Formula  Space group  Case  Method  Result  experiment
Ga4Zn3Mg3N8  C2  same cell size and shape as Mg3Zn3Al4N8  r2SCAN meta-GGA  computed smallest direct gap 1.734 eV  -
InPd5As  P4/mmm  -  WC  density of states N(E) averaged over approximately EF ± 0.2 eV 0.178 states/eV per atom  -
ordered Ge0.125Si0.875  Cm  initial space group Cm  DFT (PBEsol)  cell volume per atom 20.4 Å^3/atom  -
bct Sn  I4/mmm  (110) plane strained biaxially by +2.4%  DFT (PBEsol)  cell volume per atom 26.9 Å^3/atom  unstrained Sn (I4/mmm): volume = 29.51 Å³/atom (diffraction)